ordered Ge0.25Si0.75 in P2/m by r2SCAN -> mean atomic volume 20.7 Å3/atom
InGa2Sb2As in P3m1, at 6 GPa by r2SCAN+D3(BJ) -> CBM effective mass 0.07 m_0
β-In2S3, biaxial ε∥ = -0.5%, (001) plane by MACE-MPA-0+D3(BJ) (machine-learned potential) -> mean atomic volume 23.5 Å3/atom [measured: unstrained In2S3 (I41/amd): volume = 23.49 Å³/atom (293 K, diffraction)]
SbVTe4, ultrathin sheet by LDA -> workfunction 5.22 eV